First-principles data

CaEuLi4Pb2 in R-3m, no. 166
functional: r2SCAN+rVV10
bulk modulus: 34 GPa

Sr2Mg17 in R-3m
functional: r2SCAN meta-GGA
density: 2.00 g/cm³
energy above competing phases: -12 meV/atom
cohesive energy: 1.77 eV/atom
states at Fermi level: 0.46 per eV per atom

ScPtGa2 in Cmcm
functional: r2SCAN meta-GGA
formation energy: -0.95 eV per atom

Na2O4Se in I-42d, no. 122
functional: DFT (PBE)
volume: 16.2 Å³ per atom
observed: Na2O4Se (Fddd): volume 13.94 Å³/atom (diffraction)